## LiMnAsO$_4$ (space group Pnma), [001] axis strained uniaxially by +0.5%
PBE results
remark: not the ground state
lattice constant a: 10.81 Å
lattice constant b: 6.216 Å
lattice constant c: 4.999 Å
density: 3.969 g/cm³
mean distance to the nearest neighbour: 1.845 Å
shortest distance from As to its first shell of neighbours: 1.701 Å

## BaBiO$_2$Br (space group I4mm), [110] axis strained uniaxially by -1%
HSE06@PBE results
calculated band gap: 2.93 eV

## γ-CuI
revTPSS results
shear modulus (Hill average): 13.96 GPa
Young's modulus (Hill average): 37.86 GPa
elastic constant C11: 54.61 GPa
elastic constant C12: 38.63 GPa
elastic constant C44: 20.28 GPa
measured: C11 45.1 GPa (sphalerite), C12 30.7 GPa (sphalerite), C44 18.2 GPa (sphalerite)

## Sr$_2$LuNi$_3$O$_7$ (space group Pmm2)
PBE+U results
volume: 12.8 Å³ per atom

## LuYAl2O6 (space group P-3m1)
r2SCAN results
calculated band gap: 4.27 eV

## Fe$_2$PtCo (space group Pmmm)
PET-OMat-S (machine-learned potential) results
shear modulus (Hill average): 55.41 GPa
Young's modulus (Hill average): 151.1 GPa
Poisson's ratio (Hill average): 0.364
longitudinal speed of sound in a polycrystal: 4.660 km/s
transverse speed of sound in a polycrystal: 2.157 km/s
elastic Debye temperature: 309.6 K

## SrCaTa2O6 (space group Imm2), -3.6% biaxial strain in the (001) plane
r2SCAN results
longest distance from Sr to its first shell of neighbours: 3.330 Å
strain normal to the (001) plane: 3.129 %

## YScBN$_3$ (space group Pm)
PBE results
calculated smallest direct gap: 0.985 eV

## Ni$_9$GaAl$_2$ (space group P4/mmm), [100] axis strained uniaxially by +1%
LDA results
remark: doubtful
density of states within about 0.4 eV of the Fermi level: 0.898 states/eV per atom
spin polarisation near the Fermi level: -11.94 %

## Pb$_6$S$_5$Se (space group C2/m), under an applied pressure of 2 GPa
r2SCAN results
lattice constant a: 18.32 Å
lattice constant b: 4.203 Å
lattice constant c: 8.407 Å
density: 7.814 g/cm³
mean distance to the nearest neighbour: 2.946 Å
shortest distance from Pb to its first shell of neighbours: 2.930 Å

## La$_2$AuGe$_3$Si$_3$ (space group Amm2), under an applied pressure of 4 GPa
PBE results
volume: 21.2 Å³ per atom

## TiS2 (space group P42/nmc), at 8 GPa
GFN1-xTB (tight binding) results
volume: 15.9 Å³ per atom
measured: TiS2 (C2/m) at ambient pressure: volume 39.12 Å³/atom (diffraction)